{"formula": "InAlO3", "sg": "R3c", "xc": "RPBE", "remark": "doubtful: it includes the strain energy of another functional's geometry", "formation energy [eV atom⁻¹]": -2.01}
{"formula": "MgZn5O6", "sg": "Cm, no. 8", "xc": "HSE06@PBE", "calculated direct band gap [eV]": 2.815}
{"formula": "TaVO5", "sg": "P2_1/m, no. 11", "case": "under biaxial strain of +3.6% in the (001) plane, other dimensions fixed", "xc": "PBE+D3(BJ)", "strain energy [meV per atom]": 23.84, "average in-plane normal stress (+ tensile, − compressive) [GPa]": 8.088}
{"formula": "Au3Cu", "sg": "Pm-3m, no. 221", "case": "ε = +2% along [001], all other strain components zero", "xc": "PBEsol", "lowest optical phonon frequency at Γ (imaginary shown as negative) [cm^-1]": 80.04}
{"formula": "GaCl3", "case": "two-dimensional (2D) nanosheet", "xc": "PW91", "VBM depth below vacuum [eV]": 7.78}
{"formula": "HfTa3C4", "sg": "C2/m, no. 12", "xc": "TPSS", "calculated energy gap [eV]": 0.00}
{"formula": "Al2AsSb", "sg": "C222, no. 21", "case": "-3% [100] uniaxial strain", "xc": "PET-OMat-S (machine-learned potential)", "volume [Å^3/atom]": 26.4}
{"formula": "ScInGeS", "sg": "P3m1, no. 156", "xc": "PBE+D3(BJ)", "density of states within about 0.2 eV of the Fermi energy [states/eV per atom]": 0.211, "average Fermi velocity [10⁵ m/s]": 2.773, "G_VRH [GPa]": 20.75, "VRH Young's modulus [GPa]": 55.01, "C11 [GPa]": 84.53, "C12 [GPa]": 55.39}
{"formula": "ScSbSe2Te", "case": "two-dimensional (2D) nanosheet, isotropic in-plane strain of +1%", "xc": "RPBE", "strain energy [meV per atom]": 1.381, "average in-plane stress (tensile positive) [N/m]": 0.834}
{"formula": "Al2O3", "sg": "R3m, no. 160", "case": "under biaxial strain of -3% in the (0001) plane, other dimensions fixed", "lab value": "unstrained Al2O3 (corundum, R-3c): highest zone-centre phonon = 751 cm⁻¹ (ceramic, Raman backscattering)", "xc": "PET-OMAD-S (machine-learned potential)", "remark": "without LO-TO splitting", "top zone-centre optical mode [cm^-1]": 994}
{"formula": "Bi7Br3", "sg": "C2/m, no. 12", "xc": "PET-OMat-S (machine-learned potential)", "remark": "doubtful: it includes the strain energy of another functional's geometry", "formation energy [eV atom⁻¹]": -0.12}
{"formula": "Mg4Zn3O7", "sg": "R3m, no. 160", "xc": "SCAN", "remark": "doubtful: it includes the strain energy of another functional's geometry", "energy relative to the R-3m ordering with 43% unlike pairs [meV per atom]": 0.957}
{"formula": "Ni2Cu3", "sg": "R-3m, no. 166", "case": "ε = +3% along [0001], all other strain components zero", "xc": "MACE-MPA-0 (machine-learned potential)", "strain energy [meV per atom]": 8.689, "uniaxial stress (tension positive) [GPa]": 7.842}
{"formula": "Al5PAs4", "sg": "Cm, no. 8", "case": "in the unit cell of Ga5PAs4", "xc": "PBE0", "calculated direct band gap [eV]": 3.634}
{"formula": "HfZrS4", "case": "sheet, +0.8% uniaxial strain along a shortest lattice vector", "xc": "LDA", "E_vac − E_CBM [eV]": 5.52}
{"formula": "PbZr3C2Ge2", "sg": "Cmm2", "xc": "TPSS", "density of states within about 0.2 eV of the Fermi energy [states/eV per atom]": 0.549}